crystal	symmetry	case	theory	remark	result	experimental value
tetragonal SrIrBN	P4/nmm	(100) slab, slab thickness = 9.4 Å	GGA-PBEsol	-	surface energy 1.68 J/m2	-
rhombohedral Ca₃Ni₈In	R3m	neutral nickel vacancy (V_Ni) (site 1 of 4), 36-atom host supercell	r²SCAN	-	mean outward shift of the defect site's first shell of neighbours 0.069 Å; largest shift of a host atom 0.227 Å	-
monoclinic BiSbOS₂	Cm	-	WC	doubtful	hole mass (harmonic mean over directions) 0.711 m_e	-
triclinic La₄Pd₂Ag₅	P1̄	-	rev-vdW-DF2	-	density of states within about 0.4 eV of the Fermi level 0.678 states/eV per atom	-
tetragonal Mg₆ZnGa	I4/mmm	-	r2SCAN-L	doubtful	density of states within about 0.4 eV of the Fermi level 0.373 states/eV per atom	-
tetragonal RuPtNi₂	P4/mmm	-	r²SCAN	-	density of states within about 0.2 eV of the Fermi level 0.954 states/eV per atom	-
CaBiO3	C2/c	-	GGA-PBEsol	-	theoretical widest gap near the Fermi level 0.907 eV; theoretical gap between filled and empty levels 0.907 eV	-
tetragonal HfCuSn	P4/nmm	zirconium substitutional on hafnium (Zr_Hf), 1/8 substitution	GGA-PBEsol	-	substitution energy -0.41 eV	-
WC-type molybdenum mononitride	P6̄m2	-	PET-OMAD-S (machine-learned potential)	-	volume 9.9 Å³/atom	MoN (P63mc): volume 10.01 Å³/atom (diffraction)
monoclinic Cu₄AuSn	C2	-	LDA	doubtful	energy of mixing from Au5Sn and Cu5Sn in the R32 structure -15.57 meV/atom	-
tetragonal TiPd	P4/mmm	indium substitutional on palladium (In_Pd), 1/16 substitution	TM	doubtful: it includes the strain energy of another functional's geometry	substitution energy 0.71 eV	-
cubic RuCu₃Al₈	Pm3̄m	neutral aluminum vacancy (V_Al), 24-atom supercell, referenced to the pure elements	HSE06	doubtful: it includes the strain energy of another functional's geometry	formation energy 2.22 eV	-
monoclinic PtPd₄Bi	C2/m	lead substitutional on bismuth (Pb_Bi), 1/6 substitution	SOGGA	doubtful: it includes the strain energy of another functional's geometry	substitution energy 0.05 eV	-
monoclinic Sr₂FeNbO₆ (strontium iron niobate)	P2₁/c	(010) slab, slab thickness = 11.1 Å	HISS	not the ground state	largest spin moment on one atom 4.175 μB	-
Ni3AuSb8	R-3	(0001) surface, 7.3 Å film	GGA-PBEsol	-	density of states within about 0.2 eV of the Fermi level 0.788 states/eV per atom	-
Y5MoWS12	C2	-	PET-OMat-S (machine-learned potential)	-	volume 22.9 Å³/atom	-
VMoRu	P4/nmm	Fe substituting for V, 1 in 8	r2SCAN+rVV10	-	density of states within about 0.4 eV of the Fermi level 0.717 states/eV per atom; spin polarisation near the Fermi level 6.24 %; net spin moment of the cell 3.689 μB; largest spin moment on one atom 3.000 μB	-
trigonal RuRh₂	P3̄m1	neutral ruthenium vacancy (V_Ru), 27-atom supercell, Ru-rich conditions	r²SCAN	-	formation energy 2.00 eV	-
AgAuN2O6	P2	-	LDA	-	electron effective mass 0.78 m_e	-
trigonal Nb₂WSi₃C₆	P3m1	arsenic substitutional on carbon (As_C) (site 1 of 6), 1/24 substitution	r²SCAN	-	lattice constant a 3.223 Å; lattice constant c 16.46 Å; mean distance from the doped site to its 4 nearest neighbours 2.230 Å; change in volume per atom 2.837 %	-
monoclinic Pd₃SeSTe₄	Cm	bismuth substitutional on tellurium (Bi_Te) (site 1 of 4), 1/12 substitution	GGA-PBEsol	-	density of states within about 0.4 eV of the Fermi level 0.457 states/eV per atom	-
tetragonal RhNi₂Zn₃	P4/mmm	(101) slab, slab thickness = 8.3 Å	HSE06	-	density of states within about 0.2 eV of the Fermi level 0.328 states/eV per atom	-
tetragonal HfPt₇	I4/mmm	-	HSE06	-	density of states within about 0.2 eV of the Fermi level 0.666 states/eV per atom	-
orthorhombic Mg₂ScSn₃	Cmmm	-	r2SCAN+D3(BJ)-ATM	-	formation energy -0.32 eV/atom	-
tetragonal ordered HgS₀.₂₅Te₀.₇₅	P4̄m2	-	SOGGA	-	shear modulus (Hill average) 13.40 GPa; Young's modulus (Hill average) 36.74 GPa; elastic constant C11 72.12 GPa; elastic constant C12 29.34 GPa; elastic constant C13 41.65 GPa	-
CrB-type zirconium monosilicide	-	lead substitutional on silicon (Pb_Si), 1/12 substitution	HISS	-	density of states within about 0.4 eV of the Fermi level 0.268 states/eV per atom	-
orthorhombic Au₃Cu₁₃	Amm2	neutral interstitial boron (Bᵢ), 32-atom host supercell	TM	-	density of states within about 0.4 eV of the Fermi level 0.299 states/eV per atom	-
monoclinic CaMgAuAl	C2/m	(100) slab, slab thickness = 10.3 Å	r²SCAN	-	work function 2.41 eV	-
trigonal TiB₂ (titanium diboride)	P3̄m1	manganese substitutional on titanium (Mn_Ti), 1/18 substitution	GGA-PBEsol	-	density of states within about 0.4 eV of the Fermi level 0.188 states/eV per atom; spin polarisation near the Fermi level 13.85 %; net spin moment of the cell 2.35 μB; largest spin moment on one atom 1.982 μB	-
PdPtNi3	Pm	-	MS1	-	theoretical band gap 0.00 eV	-
tetragonal Ir₂RhCo₄Ni	P4/mmm	neutral iridium vacancy (V_Ir) (next to 8 Co and 4 Ni), 32-atom supercell, referenced to the pure elements	LDA	doubtful: it includes the strain energy of another functional's geometry	formation energy 3.12 eV	-
RuPS	P21/c	-	GGA-PBEsol	-	volume 14.7 Å³/atom	-